Simulation summary

| compound | space group | case | functional | remark | result | experiment |
|---|---|---|---|---|---|---|
| Cd1 Hg2 S1 Te2 | P3m1 | - | Stillinger-Weber (force field) | - | VRH shear modulus G 18.76 GPa; aggregate Young's modulus Y (VRH) 49.67 GPa; elastic modulus C11 71.50 GPa; elastic modulus C12 32.88 GPa; elastic modulus C13 33.34 GPa; elastic modulus C33 81.89 GPa | - |
| half-Heusler lithium zinc arsenide | - | - | LDA | - | theoretical energy gap 0.8 eV | band gap = 1.51 eV (300 K, optical absorption edge) |
| Bi1 Sb1 Se3 | Cm | isolated sheet, 1-layer | PBE+D3(BJ) | - | theoretical min. direct gap 1.031 eV | - |
| B2 ruthenium aluminide | Pm-3m | neutral B_i defect, Al-rich case, periodic cell with 32 atoms | PET-OMAD-S (machine-learned potential) | - | E_f 0.9 eV | - |
| rock-salt CaTe | Fm-3m | (110) surface, 8.9 Å film | PBEsol | - | theoretical min. direct gap 1.738 eV | - |
| MoP | P-6m2 | (11-20) surface, 9.6 Å film | PBEsol | - | surface energy 2.7 J/m² | - |
| vacancy-ordered double perovskite cesium hexachlorostannate | - | neutral Sn_i defect, 36-atom cell, μi = μi(pure element) | r2SCAN+D3(BJ) | doubtful: it includes the strain energy of another functional's geometry | E_f 1.3 eV | - |
| cubic diamond (carbon) | - | (110) face, H-passivated thin film, t = 3.8 Å | r2SCAN | - | surface energy γ relative to the bulk crystal and gas-phase H2 -0.792 J/m² | - |
| matlockite-type yttrium oxychloride | - | - | HSE06@PBE | - | theoretical widest DOS gap near the Fermi level EF 6.705 eV; theoretical E_gap (HOMO-LUMO) 6.705 eV | - |
| cobalt disilicide (CoSi2) | P4/mmm | (110) face, 9.5 Å thick layer | PBEsol | - | surface energy 1.4 J/m² | - |
| Li3LaBi2 | - | (10-10) film, about 12 Å thick, with In for the outermost Li | PBEsol | - | work function Φ 4.6 eV | - |
| F1 Te1 Y1 | P4/nmm | (100) face, 10.1 Å thick layer | PBE0@PBE | - | theoretical energy gap 2.4 eV | - |
| L10 FePt | P4/mmm | (110) surface, 7.6 Å film | PET-OMat-S (machine-learned potential) | - | surface energy 2.2 J/m² | - |
| Cd1 Li3 | Fm-3m | (110) face, 9.3 Å thick layer | PBEsol | - | slab thickness between the outermost nuclei 7.432 Å; shortest interatomic distance d_min 2.772 Å | - |
| tetragonal chromium monoboride | - | - | revPBE | - | enthalpy of formation -0.5 eV per atom | CrB (orthorhombic, Cmcm): formation enthalpy = -75.4 kJ/mol |
| C4 Hf2 Ti1 W1 | C2/m | - | PBE | - | volume per atom 11 Å³ per atom | - |
| Ag4 F1 O1 | P2/m | - | LDA | - | electronic density of states near the Fermi level (within about 0.4 eV) 0.272 states/eV per atom | - |
| Hf1 N3 Zr2 | Immm | (001) face, 14.4 Å thick layer | PBEsol | - | work function Φ 2.9 eV | - |
| Cd3 Nb1 | Pm-3m | (111) face, 4.9 Å thick layer | PET-OMat-S (machine-learned potential) | - | surface energy 1.0 J/m² | - |
| ordered PbSe0.5Te0.5 | R-3m | (11-20) face, 6.6 Å thick layer | PBEsol | - | mean nearest-neighbour (NN) spacing 3.014 Å; slab thickness between the outermost nuclei 4.507 Å; shortest interatomic distance d_min 2.954 Å | - |
| B2 Nb1 Sc1 | Pmn21 | (100) face, 4.7 Å thick layer | PET-MAD-S 1.6 (machine-learned potential) | - | surface energy 2.9 J/m² | - |
| Al2 Co1 Ni1 | P4/mmm | - | PBE | - | magnetic moment 0.1 μB per atom | - |
| vacancy-ordered double perovskite Cs2PbCl6 | Fm-3m | - | PBE | - | enthalpy of formation -1.4 eV per atom | - |
| Hf1 N1 Zr1 | Pmn21 | Ta_Zr defect, 1 out of 8 | r2SCAN+SOC | doubtful: it includes the strain energy of another functional's geometry | ΔE_sub 0.6 eV | - |
| ordered Ga0.5Al0.5P | P3m1 | Cd_Ga defect, 1 out of 9 | PBE | doubtful | total spin moment ms of the cell 0.375 μ_B; largest atomic spin magnetic moment 0.031 μ_B | - |
| Co1 Pt1 Si4 | R-3m | (11-20) face, 3.9 Å thick layer | PBEsol | doubtful: it includes the strain energy of another functional's geometry | surface energy 1.6 J/m² | - |
| ordered Na0.5Li0.5H2N | Fdd2 | - | revPBE+D3(BJ) | - | volume per atom 9 Å³ per atom | - |
| NiO | P42/mmc | neutral O vacancy, 32-atom cell, O-rich | LDA | doubtful: it includes the strain energy of another functional's geometry | E_f 4.3 eV | - |
| ordered GaTe0.5Se0.5 | P3m1 | isolated sheet, 1-layer | PBE+D3(BJ) | doubtful | valence band maximum below the vacuum level 5.4 eV | - |
| ordered In0.5Ga0.5Se0.5Te0.5 | - | neutral Ga_Te defect in a sheet, 36-atom simulation cell | PBE | - | theoretical widest DOS gap near the Fermi level EF 0.807 eV; theoretical E_gap (HOMO-LUMO) 0.000 eV | - |
| Bi2 Hg1 Sr2 | Ibam | - | PBEsol | - | enthalpy of formation -0.7 eV per atom | - |
| Hf2TiCN2 | P-3m1 | neutral Ti vacancy, 24-atom cell | LDA | - | electronic density of states near the Fermi level (within about 0.4 eV) 0.205 states/eV per atom | - |